Calculated properties

crystal; symmetry; case; functional; remark; result; experiment
Bi2Si3O9; P63/m; +2.4% uniaxial strain along [1-100], other dimensions held; HSE06 hybrid DFT; -; theoretical band-gap energy 5.10 eV; -
hexagonal Y₃AuIn₅; P-62m; -; HSE06 hybrid DFT; -; E_form -0.66 eV/atom; -
BaTiO3; P63/mmc; -; GGA-PBEsol; -; volume per atom 14.4 A^3/atom; BaTiO3 (R3m): volume = 12.85 Å³/atom (diffraction)
rhombohedral Ag₂MnSeO₆; R3; magnetic moments in a 120° spiral; HSE06 hybrid DFT; -; net magnetic moment μ 0.00 μB/atom; -
orthorhombic ordered CuScSe₁.₇₅S₀.₂₅; Imm2; -; PET-MAD-S 1.6 (machine-learned potential); without LO-TO splitting; highest optical phonon frequency at Γ 336 cm-1; -
V3PbC; Cmcm; at 16 GPa; r2SCAN meta-GGA; -; "distance from C to its farthest first-shell neighbor 1.989 Å; volume change -9.034 %"; -
cubic BaNbF₆; Fm-3m; at the lattice parameters of SrNbF₆; rSCAN; doubtful: the average over energy may be far from the value at the Fermi level itself, and can even change the other way; mean density of states in a window of roughly ±0.2 eV centred on E_F 1.691 states/eV per atom; -
hexagonal Ni₃O; P6₃22; at the lattice parameters of Ni₃N; r2SCAN meta-GGA; -; "mean density of states in a window of roughly ±0.2 eV centred on E_F 0.869 states/eV per atom; DOS spin polarization near E_F -75.83 %; maximum spin magnetic moment on a single atom 0.894 Bohr magnetons"; -
NbGe2; Pnma; -; HSE12; -; theoretical band-gap energy 0.00 eV; NbGe2 (P6222): band gap = 0 eV (a metal, no gap)
Pt2NiZn; I4/mmm; no spin; OFR2; doubtful: it includes the strain energy of another functional's geometry; ΔE relative to the ferromagnetic (FM) start 75.68 meV per Ni atom; -
orthorhombic BaAgNaSe₂; Cmme; at the lattice parameters of BaAgCuSe₂; HSE06 hybrid DFT; -; "theoretical smallest valence-to-conduction band gap at the same k-point 1.965 eV; harmonic mean of the directional hole effective masses 0.515 m0; G_Hill 20.84 GPa; Hill Young's modulus E_H 55.40 GPa; ν_VRH 0.329; polycrystalline longitudinal sound velocity 3.779 km s⁻¹"; -
orthorhombic Ti₃Pd₂PtGe₂Si; Amm2; -; SCAN; -; "spectral reflectance at 589 nm 44.29 %; refractive index at 589 nm 3.387; imaginary refractive index (589 nm) 2.252; refractive index at 193 nm 1.675; imaginary refractive index (193 nm) 2.084"; -
tetragonal XeBr₂; I4/mmm; -; r2SCAN+D3(BJ); -; E_form -0.11 eV/atom; -
monoclinic Ru₃Pt₂Ag; Cm; -0.5% isotropic strain within the (001) plane; GGA-PBEsol; -; volume per atom 14.3 A^3/atom; -
tetragonal CrCo₅Cu₂; I4/mmm; -; HSE06 hybrid DFT; doubtful: the cell isn't fully relaxed; theoretical band-gap energy 0.00 eV; -
monoclinic C₆H₂Cl₂O₄; P2₁/c; -2% isotropic strain within the (001) plane; rVV10; -; theoretical smallest valence-to-conduction band gap at the same k-point 0.830 eV; -